Calculated properties

According to vdW-DF2, hexagonal LaBr3 (space group P63/m) has a calculated band gap of 2.60 eV. Experiment gives it a band gap of 5.3 eV.
At the PBE+U level, rutile-type cobalt difluoride shows a calculated band gap of 3.47 eV.
According to optB86b-vdW, skutterudite rhodium triantimonide has a calculated band gap of 0.00 eV.
According to PBE+U, orthorhombic ferrous orthotitanate (space group No. 74) has a calculated band gap of 0.73 eV. Experiment gives Fe2TiO4 (Fd-3m) a band gap of 2.2 eV.
At the rev-vdW-DF2 level, K2S (space group Fm-3m) shows a calculated band gap of 2.22 eV.
According to HSE06, corrected for spin-orbit coupling, full-Heusler SnHfRu2 has a calculated band gap of 0.33 eV.
According to LDA, tetragonal potassium azide (space group No. 140) has a calculated band gap of 4.15 eV.
According to PBEsol, zinc-blende mercuric telluride has a calculated band gap of 0.00 eV. In the lab, it shows a band gap of 0 eV (a semimetal, at an unstated temperature).
At the r²SCAN-L level, Ru2Ge3 (space group P-4c2) shows a calculated band gap of 0.45 eV. Experimentally, Ru2Ge3 (P-4c2) has a band gap of 0.34 eV (tetragonal high-temperature phase, high-temperature phase, gap derived from resistivity, resistivity vs temperature).
At the HSE06, corrected for spin-orbit coupling level, orthorhombic HgYCsSe3 (space group No. 63) shows a calculated band gap of 2.23 eV. In the lab, it shows a band gap of 2.54 eV (single crystal, (001) face, single-crystal optical absorption).
According to r²SCAN0, orthorhombic ZnEu2BaO5 (space group No. 62) has a calculated band gap of 4.48 eV.
At the r²SCAN+rVV10 level, scheelite strontium tungsten oxide (space group No. 88) shows a calculated band gap of 4.94 eV.
According to LAK, tetragonal Ti2Na2As2O (space group No. 139) has a calculated band gap of 0.16 eV.
At the OFR2 level, sulvanite VCu3S4 shows a calculated band gap of 1.14 eV. In the lab, it shows a band gap of 1.3 eV (infrared absorption edge).
According to HSE06, tetragonal MnPb2O4 (space group No. 114) has a calculated band gap of 2.43 eV.
According to HSE06, orthorhombic copper thiocyanate (space group No. 61) (on the r2SCAN structure) has a calculated band gap of 3.67 eV. In experiments on CuSCN (phase not stated), the band gap is 3.4 eV.